Simulation summary

compound & symmetry & case & functional & remark & result & measured \\
\hline
W2RuNi & P4/mmm & - & LDA & without LO-TO splitting & top zone-centre optical mode 242 cm⁻¹ & - \\
Ba2SrCdS4 & Cmmm & - & r2SCAN & - & m_h* (harmonic average over directions) 0.607 m_e & - \\
CrB-type TaB & - & +1.5% uniaxial strain along [001], other dimensions held & CHGNet 0.3.0 (machine-learned potential) & without LO-TO splitting & top zone-centre optical mode 394 cm⁻¹ & - \\
TaPd2Cu & I4/mmm & - & PET-OMat-S (machine-learned potential) & - & bulk modulus K 214 GPa & - \\
Li2MgBr4 & Cmmm & +2.25% shear strain between [100] and [001] & r2SCAN & - & lowest optical-branch frequency at the BZ center (negative for an imaginary mode) 66.87 cm⁻¹ & - \\
Zr3MoS4Se2Te2 & P1 & - & HSE06+D3(BJ) & doubtful: it includes the strain energy of another functional's geometry & formation energy per atom -1.18 eV per atom & - \\
Pb3SeTe2 & P-3m1 & - & HSE06 & - & computed E_gap 1.05 eV & - \\
Cd4SnS5 & Imm2 & - & HSE06 & - & formation energy per atom -0.63 eV per atom & - \\
Ag3InAl6 & P-3m1 & - & PBEsol & without LO-TO splitting & top zone-centre optical mode 349 cm⁻¹ & - \\
BaCa2P2 & P-3m1 & - & PBEsol & - & lowest optical-branch frequency at the BZ center (negative for an imaginary mode) 83.46 cm⁻¹; ε_∞ (isotropic average) 7.098; static refractive index n(0) averaged over directions 2.664 & - \\
InVO4-III & - & - & PBEsol & - & polycrystalline shear modulus in the Voigt-Reuss-Hill approximation 41.65 GPa; Young's modulus (Voigt–Reuss–Hill average) 106.8 GPa; ν_H 0.282; longitudinal sound velocity v_l (polycrystalline) 5.421 km/s; transverse elastic wave velocity in the polycrystal 2.985 km/s & - \\
HfSnSe2Te2 & C2/m & +2% biaxial strain in the (100) plane, other dimensions held & HSE12+SOC & - & computed E_gap 0.00 eV & - \\
Ti4MoWAl6 & C2/m & +1.6% uniaxial strain along [010] & r2SCAN & - & distance from tungsten to the furthest atom in its first coordination sphere 2.950 angstrom; ⟨ε_⊥⟩ -0.494 % & - \\
CaBiTe3 & C2/m & - & HSE06 & doubtful: it relaxed to a cell whose proportions differ from the given one's by over 8% & formation energy per atom -0.70 eV per atom & - \\
WSCl4 & P-1 & - & PET-MAD-S 1.6+D3(BJ) (machine-learned potential) & - & lowest optical-branch frequency at the BZ center (negative for an imaginary mode) 45.03 cm⁻¹ & - \\
W2NbSb & P42/mmc & - & PET-MAD-S 1.6 (machine-learned potential) & without LO-TO splitting & top zone-centre optical mode 306 cm⁻¹ & - \\
Mg2SiO4 & I-42d & at 6 GPa & LDA & - & mean atomic volume 10.0 Å³ per atom & Mg2SiO4 (Pnma) at ambient pressure: volume = 10.37 Å³/atom (298 K, diffraction) \\
ScAl3O6 & P-6m2 & on the lattice of ScGa3O6 & HSE12 & - & computed min. direct gap 5.242 eV & - \\
Ga7N3Sb3As & P1 & - & HSE06 & - & formation energy per atom -0.08 eV per atom & - \\
Fr2KScBr2Cl4 & I4/mmm & - & AM05 & - & computed E_gap 3.70 eV & - \\
Cd2Zn3S4Se & R3m & - & Stillinger-Weber (force field) & - & bulk modulus K 78 GPa & - \\
Zr3S3SeTe2 & P31m & - & r²SCAN+D3(BJ) & without LO-TO splitting & top zone-centre optical mode 300 cm⁻¹ & - \\
Th4N4I3Br & I4mm & - & r2SCAN & - & m_h* (harmonic average over directions) 1.083 m_e & - \\
L11 PtPd & R-3m & - & PBEsol+DMFT & - & largest persistent d-electron local moment in the paramagnet 0.099 μB; max. instantaneous d moment 0.746 μB; mass enhancement m*/m 1.087 & - \\